Computed values

orthorhombic ordered In₀.₅Al₁.₅O₃ [Pna2₁] by DFT (r2SCAN) → volume 10.1 Å³ per atom
Si: silicon with 3 N added, in charge state −1, structure e4231c by our DFT code (PBEsol) → energy from the start -4.64 eV
H3CO–Si(O)–CH2–Si–H dimers by VASP (PBE, initial state) → Si 2p shift of the right atom -0.09 eV
rhombohedral YCuOSe [R3̄m] by r²SCAN+rVV10 → density 6.22 g/cm³, energy above competing phases 46 meV/atom, cohesive energy 5.67 eV/atom
BaPtCd2 [Cmcm] by DFT-PBE → volume 26.7 Å³ per atom
CaCu5-type SrCu₅ by DFT (r2SCAN) → density 7.16 g/cm³, energy above competing phases -6 meV/atom, cohesive energy 3.59 eV/atom, states at Fermi level 0.47 per eV per atom
Ir/Co3/Cu2 by spin-polarised PBEsol → work function 4.62 eV, cap's work of separation 3.77 J/m²
Li5Pb2Cl13 [P-1], (10-2) surface by band alignment in G0W0 (on r²SCAN's bands) → ionisation energy by G0W0 9.27 eV, electron affinity by G0W0 at the most stable face 5.77 eV
trigonal Eu₂(CN₂)F₂ [P3̄m1] by DFT (r2SCAN) → computed band gap 0.34 eV
hBN with C on B(1,0) B(1,1) N(0,0) N(1,-1) and O on N(-1,-1) and Be on B(-1,-1) at (−1, −1)% strain by ΔSCF with r²SCAN → triplet above the ground state 2.72 eV
A15 Mo₃Sn by DFT-PBEsol → net moment 0.00 μB per atom
orthorhombic ZrTa₃C₄ [Cmmm], H interstitial by DFT (r2SCAN) → binding energy of one added H atom -1.75 eV, volume that one added H atom takes up 3.6 Å³, change of the cell's net moment with one H atom added 0.00 μB
2% compressively strained Cl/Si₅/NC with an areal hole concentration of 2.5e13 cm⁻² by VASP (PBE, rigid bands) → Stark shift of the gap -54 meV, gate voltage -2.80 V, capacitance-equivalent thickness 1.65 nm
tetragonal Re₄Ga₃Si₅ [P4mm] by DFT (r2SCAN) → volume 13.4 Å³ per atom
Zn-doped CuI (10^15.1 cm⁻³) grown at 350 °C with an anion share of 0.9 by VASP (PBEsol with hybrid band edges) → log10 of the holes per cm³ 19.34, acceptor level 0.150 eV
BaCu2S2 [C2/m], interstitial H by the study of a defect (r²SCAN, against HSE06's band edges) → defect's formation energy in mid-gap, under the growth that favours it 1.35 eV
orthorhombic PbZrS₃ [Pnma] by DFT (r2SCAN) → energy of formation -1.36 eV per atom
Ga-doped Ge with a doping level of 10^20.25 cm⁻³ and a growth temperature of 900 °C by our DFT code (r²SCAN) → log10 of the holes per cm³ 20.25, acceptor level 0.00847 eV
monoclinic Ca₂Ir₂Si [C2/c] by DFT (r2SCAN) → volume 20.2 Å³ per atom [measured: volume 20.21 Å³/atom (diffraction)]
tetragonal La₃Ni₂B₂N₃ [I4/mmm], (0 0 1) surface plane by learned potential, on a structure that it relaxed and DFT didn't → adsorption energy of H by a learned potential, which relaxed the structure -0.26 eV, adsorption energy of CH3 by a learned potential, which relaxed the structure 0.66 eV, adsorption energy of H less that of CH3 by a learned potential, which relaxed the structure -0.92 eV
triclinic Er₄Cu(C₂O₄)₂(HPO₃)₄(OH)·7H₂O [P1] by DFT (r2SCAN) → density 3.68 g/cm³, energy above competing phases 135 meV/atom
Na-doped SnO (10^18.8 cm⁻³) grown at 500 °C with an anion share of 1 by our DFT code (r²SCAN) (remark: an upper limit) → log10 of the compensating charge per cm³ 12
orthorhombic PbHfSe₃ [Pnma], H interstitial by the study of a defect (r²SCAN+rVV10, against HSE06's band edges) → defect's formation energy in mid-gap, under the growth that favours it 1.40 eV
GaN: GaN with 1 C, 1 Mg and 1 H added, and 2 Ga removed, in charge state +1, structure 0b88aa by our DFT code (PBEsol) → energy from the start -1.44 eV